DFT results

We ran DFT (PBEsol) on BaMgAuSiGe (space group #20) (remark: doubtful: it relaxed to a cell whose proportions differ from the given one's by over 8%) and found that its mean atomic volume is 22.1 Å3/atom.
When MgCdHg2Te4 (space group #160) is calculated with DFT (r2SCAN), the mean atomic volume is 35.0 Å3/atom.
When aluminum trichloride (AlCl3) (space group #148) is calculated with PET-OMAD-S+D3(BJ) (machine-learned potential), the mean atomic volume is 21.1 Å3/atom. In experiments on AlCl3 (C2/m), the volume is 22.09 Å³/atom (diffraction).
We ran DFT (r2SCAN) on BaPbHgO2Br2 (space group #8) and found that its mean atomic volume is 25.3 Å3/atom.
When Au2CuSn3 (space group #182) is calculated with DFT (r2SCAN), the mean atomic volume is 21.6 Å3/atom.
We ran DFT (PBEsol) on BaAl2Sn2 (space group #129) and found that its mean atomic volume is 26.7 Å3/atom.
When LuScO3 (space group P63/mmc) is calculated with SevenNet-l3i5+D3(BJ) (machine-learned potential), the mean atomic volume is 13.0 Å3/atom.
When SnGe2 (space group #141) is calculated with PET-MAD-S 1.6 (machine-learned potential), the mean atomic volume is 27.0 Å3/atom.
When FeRh4AuGa2 (space group P4/mmm) is calculated with DFT (PBEsol), the mean atomic volume is 13.8 Å3/atom.
When Mg3VRh4 (space group P4/mmm) is calculated with PET-OMat-S (machine-learned potential), the mean atomic volume is 14.8 Å3/atom.
We ran DFT (r2SCAN) on ZrGe (space group C2/c) and found that its mean atomic volume is 18.8 Å3/atom.
When Hf4Zr4Ir4CoNi3 (space group P-43m) is calculated with hybrid DFT (HSE06), the mean atomic volume is 17.0 Å3/atom.